DFT results

1. SiO2 [P212121], +1% biaxial strain in the (010) plane: PBEsol volume 15 Å^3/atom [expt.: unstrained SiO2 (P3221): volume 13.03 Å³/atom (diffraction)]
2. PdAg2CuIn2 [P3m1]: r2SCAN volume 17 Å^3/atom
3. C8H20Cu2I2N4S4 [P-1, #2], under an applied pressure of 1 GPa: rVV10 volume 11 Å^3/atom [expt.: C8H20Cu2I2N4S4 (P-1) at ambient pressure: volume 12.75 Å³/atom (296 K, diffraction)]
4. NiNb7 [Im-3m, #229]: r2SCAN volume 17 Å^3/atom
5. AlFeOsTi [F-43m, #216], +1.2% isotropic strain within the (001) plane: r2SCAN volume 14 Å^3/atom
6. Sn6AuPd [R-3, #148]: PBEsol volume 24 Å^3/atom
7. Al2Ga2N3P [Cm, #8], +1% [001] uniaxial strain: PBEsol volume 13 Å^3/atom
8. SnVMo2Se8 [P3m1, #156]: rev-vdW-DF2 volume 22 Å^3/atom
9. Al3Ag3Ti2 [Pmmm, #47]: PBEsol volume 16 Å^3/atom
10. RhTl2Cl2Br4 [C2/m, #12]: MACE-MPA-0 (machine-learned potential) volume 32 Å^3/atom
11. InV2Hf [P4/mmm, #123]: OFR2 (remark: not the ground state; doubtful) volume 17 Å^3/atom
12. Ga2Ag2SSe3 [P1, #1], P1 ordered phase, 58% dissimilar pairs: r2SCAN volume 24 Å^3/atom